Simulation summary

monoclinic In$_{3}$GaAlP$_{5}$ (indium gallium aluminum phosphide) (Cm), at 4 GPa; GFN1-xTB (tight binding); average volume per atom 23.1 Å^3/atom
tetragonal Ir-Cu-Zn-Al compound IrCuZnAl (I$\bar{4}$m2), on the lattice of IrCuZnGa; DFT-r2SCAN; average distance from each atom to its closest neighbor 2.640 angstrom; average distance from the Al site to its 12 nearest neighbors 2.659 angstrom
monoclinic Ca$_{3}$SnPb$_{2}$Te$_{6}$ (calcium tin lead telluride) (C2/m); DFT-PBEsol (remark: doubtful); average ε$_{∞}$ 19.01; static refractive index n(0) averaged over directions 4.360
orthorhombic Ta-Zn-Al compound Ta$_{2}$ZnAl (Amm2); HSEsol; density of states within about 0.2 eV of the Fermi energy 0.353 states/eV per atom; Fermi-surface average of v$_{F}$ 4.748 10⁵ m/s; G$_{Hill}$ 71.51 GPa; aggregate Young's modulus Y (VRH) 189.0 GPa; Poisson's ratio ν$_{H}$ in the Hill approximation 0.322; v$_{L}$ (polycrystal) 4.800 km s⁻¹
monoclinic LaLu$_{3}$N$_{2}$Se$_{2}$F$_{2}$ (Cm); DFT-r2SCAN; average ε$_{∞}$ 5.564; static refractive index n(0) averaged over directions 2.359
orthorhombic Zn$_{2}$Si (zinc silicide) (Immm); DFT-HSE06; min. optical phonon freq. at Γ (imag. as negative) 82.41 cm^-1
orthorhombic Cs$_{3}$H$_{2}$F (Immm), +0.75% biaxial strain in the (001) plane; DFT-r2SCAN (remark: without LO-TO splitting); highest-frequency Γ mode without LO–TO splitting 610 cm^-1
rhombohedral TlBiS$_{2}$ (thallium bismuth sulfide) (R$\bar{3}$m), at 2 GPa; DFT-r2SCAN; min. optical phonon freq. at Γ (imag. as negative) 44.40 cm^-1
baddeleyite-type hafnia; DFT-r2SCAN; average volume per atom 11.5 Å^3/atom [measured: volume = 11.53 Å³/atom (diffraction)]
rhombohedral AuLaO$_{2}$ (gold lanthanum oxide) (R$\bar{3}$m); DFT-PBEsol; average volume per atom 19.0 Å^3/atom
tetragonal Cs$_{2}$CdO$_{2}$ (cesium cadmium oxide) (I4/mmm); MACE-MPA-0 (machine-learned potential); min. optical phonon freq. at Γ (imag. as negative) 52.23 cm^-1
Pd9Al2Sn (P-3m1); PET-OMAD-S (machine-learned potential); average volume per atom 14.7 Å^3/atom